| crystal | symmetry | case | method | remark | result | measured |
|---|---|---|---|---|---|---|
| intermetallic Co3Ni4Cu | P4mm, #99 | - | PET-OMat-S (machine-learned potential) | - | volume 10.9 Å³ per atom | - |
| yttrium scandium indium nitride Y3Sc2In3N8 | Pm, #6 | - | PBE | - | lattice constant a 6.390 Å; lattice constant b 3.685 Å; lattice constant c 11.16 Å; density 5.136 g/cm³; mean distance to the nearest neighbour 2.173 Å; β of the conventional cell 90.11 ° | - |
| Ge2ZnH6 | I4/mmm, #139 | - | PBEsol | - | density 4.365 g/cm³; mean distance to the nearest neighbour 1.889 Å; lattice constant a 3.232 Å; lattice constant c 15.78 Å; mean distance from the Ge site to its 8 nearest neighbours 2.221 Å | - |
| rock salt MgO | - | - | LDA | - | hole mass (harmonic mean over directions) 0.858 m_e | - |
| LaYGeI2 | - | sheet | PBE | - | formation energy -1.35 eV per atom | - |
| PtNiSi2 | P21 | +3% biaxial strain in the (001) plane | PBE | - | volume 14.1 Å³ per atom | - |
| ordered Ga0.5Al0.5As0.5Sb0.5 | P3m1, #156 | - | PBEsol | without LO-TO splitting | highest zone-center phonon 354 cm⁻¹ | - |
| strontium aluminum niobium oxide Sr2AlNbO6 | P4/mmm, #123 | - | HSE06@PBE | - | theoretical band gap 2.49 eV | - |
| strontium gadolinium oxide SrGd2O4 | Pnma, #62 | - | PBE+U | - | volume 15.6 Å³ per atom | volume 15.12 Å³/atom (diffraction) |
| HfTaWC | P-6m2 | - | PBEsol | - | formation energy -0.19 eV per atom | - |
| lanthanum scandium oxide La3ScO6 | R-3, #148 | biaxial ε∥ = -1%, (11-20) plane | PBE | - | volume 16.6 Å³ per atom | - |
| stannite SnCdCu2Se4 | - | - | PBEsol | - | lattice constant a 5.805 Å; lattice constant c 11.39 Å; density 5.831 g/cm³; mean distance to the nearest neighbour 2.448 Å | a = 5.834, c = 11.404 Å (experimental column), density 5.77 g/cm³ (tetragonal, calculated from lattice parameters, X-ray) |
| Zr5Ge3 | P63/mcm | +1% uniaxial strain along [0001] | PBEsol | - | mean transverse strain -0.153 % | - |
| ordered Mg0.25Cd0.25Zn0.5S | P3m1, #156 | [11-20] axis strained uniaxially by +0.75% | PBE+D3(BJ)+U | - | hole mass (harmonic mean over directions) 0.611 m_e; energy relative to the unstrained cell 0.230 meV/atom; uniaxial stress, positive in tension 0.488 GPa | - |
| aluminum tantalum oxide AlTaO4 | C2/m, #12 | biaxial ε∥ = -3.6%, (001) plane | PBE0@PBE | - | theoretical smallest direct gap 7.061 eV | - |
| PbZnZr2O6 | P4/mmm | - | HSE06@PBE | doubtful: the step to a band edge, which was taken from another method's bands, may not hold here | theoretical smallest direct gap 1.434 eV | - |
| ZnLiPTe4 | I-4, #82 | - | PET-MAD-S 1.6 (machine-learned potential) | - | volume 31.5 Å³ per atom | - |
| tantalum chromium molybdenum nitride TaCrMo2N4 | P-6m2, #187 | -2.25% axial strain along [11-20] at fixed cross-section | PET-OMat-S (machine-learned potential) | - | energy relative to the unstrained cell 8.968 meV/atom; uniaxial stress, positive in tension -13.27 GPa | - |
| AlPt2 | I4/mmm | - | PBE | - | lowest optical phonon at the zone centre (negative if imaginary) 66.23 cm⁻¹ | - |
| YAlSi2O7 | C2 | - | PBE | without LO-TO splitting | highest zone-center phonon 960 cm⁻¹ | - |
| zirconium hafnium tin telluride Zr2HfSnTe8 | P2/m, #10 | - | PBE | - | volume 33.5 Å³ per atom | - |
| cubic perovskite CdCsF3 | - | biaxial ε∥ = -1%, (001) plane | PBEsol | - | density 5.742 g/cm³; mean distance to the nearest neighbour 2.397 Å; shortest distance from Cs to its first shell of neighbours 3.120 Å; longest distance from Cs to its first shell of neighbours 3.148 Å; strain normal to the (001) plane 0.725 % | unstrained CdCsF3 (perovskite (cubic), Pm-3m): density 5.639 g/cm³ (298 K, X-ray) |
| Zr2CN | P4/mmm | P4/mmm order with 22% unlike pairs | PET-OMAD-S (machine-learned potential) | - | formation energy -1.48 eV per atom | - |
| B2 RuGa | Pm-3m | - | PBE | - | elastic constant C44 110.1 GPa; Poisson's ratio (Hill average) 0.304; longitudinal speed of sound in a polycrystal 5.636 km/s; transverse speed of sound in a polycrystal 2.989 km/s; elastic Debye temperature 413.7 K | - |
| WC-type NbN | - | - | rev-vdW-DF2 | - | density of states within about 0.2 eV of the Fermi level 0.120 states/eV per atom; shear modulus (Hill average) 214.8 GPa; Young's modulus (Hill average) 526.5 GPa; energy relative to the I41md structure -31.21 meV/atom; Poisson's ratio (Hill average) 0.226; longitudinal speed of sound in a polycrystal 8.664 km/s | NbN (hexagonal epsilon-NbN, P63/mmc): Poisson's ratio 0.272 (ceramic, 300 K, ultrasonic interferometry), longitudinal speed of sound 8.77 km/s (ceramic, 300 K, ultrasonic interferometry); NbN (hexagonal): Young's modulus 480 GPa; NbN (phase not stated): shear modulus 156 GPa (isotropic average) |
| tantalum vanadium oxide TaVO5 | P21/m, #11 | under an applied pressure of 20 GPa | r2SCAN | - | volume 11.8 Å³ per atom | TaVO5 (Pnma) at ambient pressure: volume 16.19 Å³/atom (diffraction) |
| silver antimonide Ag3Sb | P-6m2, #187 | biaxially strained by +2% in the (0001) plane, cell otherwise fixed | AM05 | - | energy relative to the unstrained cell 8.493 meV/atom; mean in-plane stress, positive in tension 3.390 GPa | - |
| gallium aluminum indium nitride Ga3AlIn2N6 | P31m, #157 | [1-100] axis strained uniaxially by -3% | PET-OMat-S+D3(BJ) (machine-learned potential) | - | energy relative to the unstrained cell 8.591 meV/atom; uniaxial stress, positive in tension -7.367 GPa | - |
| CrFe3O6 | R3 | - | rigid-ion Morse (force field) | - | volume 9.6 Å³ per atom | - |
| AlIn3N3Sb | Pmm2, #25 | under +1.2% shear between [100] and [001] | PBEsol | - | mean distance to the nearest neighbour 2.137 Å; shortest distance from Al to its first shell of neighbours 1.935 Å; longest distance from Al to its first shell of neighbours 1.935 Å | - |
| ordered MnSe0.5Te0.5 | P2/m, #10 | - | PBEsol | - | magnetic moment 0.00 μB per atom | - |
| CuAl2-type Mo2B | - | - | TPSS | - | density of states within about 0.2 eV of the Fermi level 0.701 states/eV per atom | - |